When Sn3SSe5 [R3, #146] (applied [1-100]–[11-20] shear of +2.4%) is calculated with evGW0@r2SCAN, the calculated smallest direct gap is 1.616 eV. In experiments on unstrained Sn3SSe5 (alloy, P-3m1), the optical gap is 1.41 eV (300 K, piezoreflectance).
When KInCl3 [R3, #146] is calculated with DFT (LDA), the calculated smallest direct gap is 2.387 eV.
When chalcopyrite magnesium germanium phosphide is calculated with r2SCANh, the calculated smallest direct gap is 2.198 eV. As measured, MgGeP2 (sphalerite, F-43m) has a band gap of 2.0 eV.
We ran TASK on Mg2SeTe [P3m1, #156] and found that its calculated smallest direct gap is 4.080 eV.